DFT results

Within r²SCAN, Be2Zn3S3Se2 in R3m (remark: without LO-TO splitting) is found to have a highest-frequency Γ mode without LO–TO splitting of 600 cm⁻¹.
PtLiZn in I4mm was studied in PBEsol (remark: without LO-TO splitting), where its highest-frequency Γ mode without LO–TO splitting equals 438 cm⁻¹.
NSe2 in Im-3 was studied in r2SCAN+D3(BJ) (remark: without LO-TO splitting), where its highest-frequency Γ mode without LO–TO splitting equals 1032 cm⁻¹.
Within r²SCAN, MgCd3S4 in P3m1 (remark: without LO-TO splitting) is found to have a highest-frequency Γ mode without LO–TO splitting of 362 cm⁻¹.
Within PBEsol, B3P2Sb in Imm2 (P = 4 GPa) (remark: without LO-TO splitting) is found to have a highest-frequency Γ mode without LO–TO splitting of 817 cm⁻¹.
Within r²SCAN, In3AlSe6 in R3 (remark: without LO-TO splitting) is found to have a highest-frequency Γ mode without LO–TO splitting of 254 cm⁻¹.
Within LDA, Zn4Se3Te in Pmm2 (remark: without LO-TO splitting) is found to have a highest-frequency Γ mode without LO–TO splitting of 252 cm⁻¹.
Na2HOCl in P4mm was studied in r2SCAN+D3(BJ) (remark: without LO-TO splitting), where its highest-frequency Γ mode without LO–TO splitting equals 3764 cm⁻¹.
Within r²SCAN, HgIn4As4Se in R3m (on the lattice of HgIn4As4S) (remark: without LO-TO splitting) is found to have a highest-frequency Γ mode without LO–TO splitting of 232 cm⁻¹.
La4O in Pm-3m (-2.4% biaxial strain parallel to (110), zero out-of-plane strain) was studied in PBEsol (remark: without LO-TO splitting), where its highest-frequency Γ mode without LO–TO splitting equals 333 cm⁻¹.
Ba2ZrPbO6 in Fm-3m was studied in PBEsol (remark: without LO-TO splitting), where its highest-frequency Γ mode without LO–TO splitting equals 747 cm⁻¹.
Within PET-OMat-S (machine-learned potential), Ga4SnSb2Te in I-42m (remark: without LO-TO splitting) is found to have a highest-frequency Γ mode without LO–TO splitting of 222 cm⁻¹.
CaIrSn in P4/nmm (ε_biax = -1.5% in the (001) plane) was studied in PBEsol (remark: without LO-TO splitting), where its highest-frequency Γ mode without LO–TO splitting equals 217 cm⁻¹.
Within vdW-DF3-opt2, MgCdI2 in P63/mmc (remark: without LO-TO splitting) is found to have a highest-frequency Γ mode without LO–TO splitting of 283 cm⁻¹.
Within PBEsol, Ta2WB4 in Immm (remark: without LO-TO splitting) is found to have a highest-frequency Γ mode without LO–TO splitting of 812 cm⁻¹.
Within HSE06, Mg2ScSn in P4/mmm (+2.4% biaxial strain parallel to (001), zero out-of-plane strain) (remark: without LO-TO splitting) is found to have a highest-frequency Γ mode without LO–TO splitting of 258 cm⁻¹.
Within r²SCAN, MoHgInF6 in P312 (remark: without LO-TO splitting) is found to have a highest-frequency Γ mode without LO–TO splitting of 629 cm⁻¹.
CaAg2S2 in P-3m1 was studied in PBEsol (remark: without LO-TO splitting), where its highest-frequency Γ mode without LO–TO splitting equals 259 cm⁻¹.
cubic gallium(III) nitride was studied in r²SCAN (remark: without LO-TO splitting), where its highest-frequency Γ mode without LO–TO splitting equals 546 cm⁻¹. As measured, it has a highest zone-centre phonon of 552 cm⁻¹.
VCuAl2 in P4/mmm was studied in HSE06 (remark: without LO-TO splitting), where its highest-frequency Γ mode without LO–TO splitting equals 385 cm⁻¹.
Within BEEF-vdW, Hf2Si (dihafnium silicide) in I4/mcm (ε_biax = -1.2% in the (001) plane) (remark: without LO-TO splitting) is found to have a highest-frequency Γ mode without LO–TO splitting of 355 cm⁻¹.
Within PBEsol, Sr2PbO4 (strontium orthoplumbate) in I4/mmm (using the Sr2GeO4 cell parameters) (remark: without LO-TO splitting) is found to have a highest-frequency Γ mode without LO–TO splitting of 1062 cm⁻¹.
Within PET-MAD-S 1.6 (machine-learned potential), LiPbSeI in R3m (remark: without LO-TO splitting) is found to have a highest-frequency Γ mode without LO–TO splitting of 221 cm⁻¹.
Within EAM (force field), TaFePtPd in I-4m2 (ε_biax = -2% in the (001) plane) (remark: doubtful: it relaxed to a cell whose proportions differ from the given one's by over 8%; without LO-TO splitting) is found to have a highest-frequency Γ mode without LO–TO splitting of 218 cm⁻¹.